Task: estimate the DFT (PBE) result for TaAl (space group No. 123).
Answer: volume 16.8 Å³/atom

Task: estimate the DFT (PBE) result for Pb2ZrTiO6 (space group No. 160) ((0001) biaxial strain, ε = +0.5%).
Answer: volume 14.0 Å³/atom

Q: What does DFT (PBE) give for TiV2NbSi8 (space group No. 25) ((001) biaxial strain, ε = -2%)?
A: The volume is 13.6 Å³/atom.

Q: What does GFN1-xTB (tight binding) give for In2Al4As4BiP (space group P3m1) (at 3 GPa)?
A: The volume is 23.5 Å³/atom.

Q: What does DFT (r2SCAN) give for AlBNP (space group No. 156)?
A: The volume is 11.5 Å³/atom.

Q: What does revTPSS give for rock-salt HfN?
A: The volume is 11.5 Å³/atom.
In the lab, it shows a volume of 11.53 Å³/atom (diffraction).

Q: What does DFT (PBE) give for Ba2TiRuO6 (space group P4/mmm)?
A: The volume is 13.1 Å³/atom.

Task: estimate the SevenNet-l3i5 (machine-learned potential) result for BaCuSnS4 (space group No. 107).
Answer: volume 23.9 Å³/atom

Task: estimate the PET-OMAD-S (machine-learned potential) result for Na2LiAlH6 (space group No. 225) (under uniaxial strain of -1% in the [110] direction).
Answer: volume 9.6 Å³/atom

Q: What does PET-OMat-S (machine-learned potential) give for Cs2LiInCl6 (space group No. 123)?
A: The volume is 30.6 Å³/atom.
Experiment gives Cs2LiInCl6 (R-3m) a volume of 28.02 Å³/atom (diffraction).

Q: What does DFT (r2SCAN) give for B2 RuAl (space group No. 221) (at 3 GPa)?
A: The volume is 13.1 Å³/atom.
In experiments on RuAl (Pm-3m) at ambient pressure, the volume is 13.39 Å³/atom (diffraction).

Q: What does SevenNet-l3i5 (machine-learned potential) give for Mo2Ru (space group Fm-3m)?
A: The volume is 18.4 Å³/atom.

Task: estimate the MACE-MPA-0 (machine-learned potential) result for In4GaP2As3 (space group No. 44) ((100) biaxial strain, ε = +3%).
Answer: volume 28.3 Å³/atom

Q: What does DFT (PBE) give for ZrTa2 (space group No. 139) (under uniaxial strain of -1.5% in the [001] direction)?
A: The volume is 19.7 Å³/atom.

Q: What does MACE-MPA-0 (machine-learned potential) give for W3Mo (space group No. 65)?
A: The volume is 15.9 Å³/atom.

Q: What does PET-OMat-S+D3(BJ) (machine-learned potential) give for Al2O3 (space group Pna21) (-1% biaxial strain in the (001) plane)?
A: The volume is 9.0 Å³/atom.
In the lab, unstrained Al2O3 (Pna21) shows a volume of 9.03 Å³/atom (diffraction).